First-principles data

Formula & Space group & Case & Method & Remark & Result & lab value \\
\hline
Tl3GeF7 & P4/mbm & +1.6% biaxial strain in the (001) plane & PET-MAD-S 1.6 (machine-learned potential) & - & E_strain 1.054 meV atom⁻¹; mean biaxial stress (tension positive) 0.611 GPa & - \\
Hf4MnZr3 & Pmm2, No. 25 & - & DFT-LDA & - & net magnetization 0.42 μB/atom & - \\
diamond cubic Si & Fd-3m & - & GGA-PBEsol & - & G_VRH 61.22 GPa; E_VRH 150.8 GPa; C11 156.2 GPa; C12 62.36 GPa; C44 73.17 GPa & shear modulus = 67 GPa (diamond, 298 K, in the (111) plane), Young's modulus = 161 GPa (polycrystal), C11 = 165.6 GPa (300 K), C12 = 63.9 GPa (diamond, 300 K), C44 = 79.51 GPa (diamond, single crystal) \\
Ge3N4 & Fd-3m, No. 227 & keeping the Si3N4 lattice & DFT-LDA & - & direction-averaged hole mass m_h (harmonic mean) 0.886 m₀ & - \\
C2N3Ti5 & R-3m, No. 166 & ε_biax = -3% in the (0001) plane, all other strains zero & MACE-MPA-0 (machine-learned potential) & - & E_strain 41.12 meV atom⁻¹; mean biaxial stress (tension positive) -24.12 GPa & - \\
hexagonal CW & - & - & DFT-LDA & without LO-TO splitting & maximum zone-center phonon frequency (no LO-TO splitting) 634 1/cm & - \\
K2Hg3Pb2S8 & C2 & - & PET-OMat-S (machine-learned potential) & - & G_VRH 5.75 GPa; E_VRH 15.17 GPa; polycrystalline Poisson's ratio ν (Hill average) 0.319; polycrystalline P-wave velocity 2.118 km/s; transverse wave speed c_T in a polycrystalline solid 1.092 km/s; elastic-constant Debye temperature T_D 115.9 K & - \\
BaO6SrZr2 & P4/mmm, No. 123 & - & RPBE+U & - & electron band mass 0.50 m₀ & - \\
wurtzite InP & P63mc & - & RPBE+D3 & - & compression modulus 60 GPa & InP (F-43m): bulk modulus = 71 GPa (from measured elastic constants) \\
GaN4Sc2Y & I4/mmm, No. 139 & - & MACE-MPA-0 (machine-learned potential) & without LO-TO splitting & maximum zone-center phonon frequency (no LO-TO splitting) 505 1/cm & - \\
Ba3AsPO8 & R3m & +3% uniaxial strain along [0001] & r2SCAN meta-GGA & - & lattice constant a 5.657 angstrom; c 21.80 angstrom; ρ_calc 5.325 g/cm^3; nearest-neighbor distance averaged over all atoms 1.878 angstrom; smallest first-neighbour distance of oxygen 1.542 angstrom; first-shell O bond distance (max.) 1.704 angstrom & - \\
HfPdTe4 & P2/m, No. 10 & - & rVV10 & - & D(E) averaged from about 0.2 eV below to about 0.2 eV above E_F 0.473 states/eV per atom; G_VRH 13.28 GPa; E_VRH 35.62 GPa; polycrystalline Poisson's ratio ν (Hill average) 0.341; polycrystalline P-wave velocity 2.705 km/s; transverse wave speed c_T in a polycrystalline solid 1.329 km/s & - \\